Simulation summary

With PBE0@PBE, we obtain for tetragonal BaSrHf2O6 [P4/mmm] (P4/mmm configuration, 67% heteroatomic pairs) a calculated VBM–CBM gap of 6.0 eV.

With PBE+D3(BJ), we obtain for MgZn2O3 [P3m1] (+3% biaxial strain in the (10-10) plane) a calculated VBM–CBM gap of 1.1 eV. Measurements on MgZn2O3 (alloy, P63mc) find a band gap of 3.99 eV (film, optical transmission).

With DFT-PBEsol, we obtain for Ni2CoAl [P3m1] (at 2.5 GPa) a calculated VBM–CBM gap of 0.0 eV.

With DFT-HSE06, we obtain for tetragonal Sb2IrCoO6 [P4mm] a calculated VBM–CBM gap of 0.0 eV.

Calculations on Lu2TaNbO8 [P2] (-2.25% uniaxial strain along [100], other dimensions held) with WC yield a calculated VBM–CBM gap of 3.5 eV.

Calculations on cubic BaAl2 [Fd-3m] with revTPSS yield a calculated VBM–CBM gap of 0.0 eV.

Calculations on CdF2 [P42/mnm] with PBE0 yield a calculated VBM–CBM gap of 5.7 eV. In experiments on CdF2 (Fm-3m), the band gap is 8.0 eV (approximate value).

With HSE06@PBE, we obtain for ZrGeO4 [I41/a] a calculated VBM–CBM gap of 6.0 eV.